Calculated properties

Within DFT (PBEsol), ordered In0.25Ga0.5Al0.25P (P-4m2) is found to have a shear sound speed (polycrystalline) of 3.375 km s⁻¹ and a Debye temperature from elastic constants of 402.3 K. In experiments on Rb (Im-3m), the Debye temperature is 56 K (compiled low-temperature limit). In experiments on Rb (bcc, Im-3m), the transverse speed of sound is 770 m/s. Within DFT (PBEsol), hcp Rb (P63/mmc) is found to have a shear sound speed (polycrystalline) of 0.654 km s⁻¹ and a Debye temperature from elastic constants of 49.74 K. Measurements on unstrained Zr (hcp, P63/mmc) find an electron–phonon coupling constant of 0.41. Measurements on unstrained Zr (hexagonal, P63/mmc) find a resistivity of 40 μΩ cm (273 K). Measurements on unstrained Zr (α, P63/mmc) find a resistivity of 41 μΩ cm (293 K). Within DFT (PBEsol), alpha-zirconium (P63/mmc) (+2% biaxial strain in the (0001) plane, other dimensions held) is found to have a phonon-induced electrical resistivity parallel to the basal plane at 300 K of 54.05 uOhm cm, a phonon-limited resistivity along the c axis at 300 K of 46.84 uOhm cm, an electron-phonon coupling strength λ of 0.659 and an electronic MFP λe (T = 300 K) of 3.119 nm. hexagonal lanthanum oxide (-0.5% uniaxial strain along [11-20]) was studied in DFT (PBEsol), where its wavenumber of the lowest-lying optical phonon at the Brillouin zone centre (negative if imaginary) equals 103.7 cm-1, its mean κ_lat (T = 300 K) equals 3.832 W/m·K, its κ_lat ⊥ c at 300 K equals 3.886 W/m·K, its c-axis lattice thermal conductivity at 300 K equals 3.724 W/m·K and its κl,avg (300 K, no isotope scattering) equals 3.833 W/m·K. rock-salt zirconium monoboride (Fm-3m) was studied in PET-OMAD-S (machine-learned potential), where its volume equals 14.4 Å³ per atom. Within GW (G0W0@LDA), rhombohedral perovskite potassium niobate (+1% uniaxial strain along [0001]) is found to have a calculated lowest direct band-gap energy E_dir of 4.576 eV. layered lithium cobalt oxide (R-3m) (-1% biaxial strain in the (10-10) plane) was studied in DFT (PBEsol) (remark: doubtful), where its orientationally averaged effective hole mass (harmonic average) equals 3.749 m0 and its average in-plane stress (tensile positive) equals -3.485 GPa. Within DFT (PBE), B2 MgSc (Pm-3m) is found to have a volume of 23.2 Å³ per atom. SnAs (tin arsenide) (I4mm) was studied in LDA (VWN), where its density of states within about 0.2 eV of the Fermi energy equals 0.273 states/eV per atom and its mean magnitude of the group velocity on the Fermi surface equals 13.12 10⁵ m/s. Within r2SCAN meta-GGA, KAs4O6Br (P6/mmm) is found to have a calculated lowest direct band-gap energy E_dir of 3.810 eV. rock-salt indium monotelluride (at 4 GPa) was studied in DFT (PBE), where its density of states within about 0.2 eV of the Fermi energy equals 0.419 states/eV per atom and its mean magnitude of the group velocity on the Fermi surface equals 10.85 10⁵ m/s. In the lab, MgTe (P63mc) shows a band gap of 3.49 eV (β, wurtzite, direct). Within HSE06@PBE, wurtzite MgTe (P63mc) is found to have a calculated E_gap of 3.28 eV.